o-Fe7C3 in Pnma, no. 62 was studied in AM05, where its length of lattice vector a equals 4.435 angstrom, its b-axis lattice constant equals 6.741 angstrom and its length of lattice vector c equals 11.549 angstrom. When it is measured, a = 4.537, b = 6.892, c = 11.913 Å (diffraction, on the paper's own axes).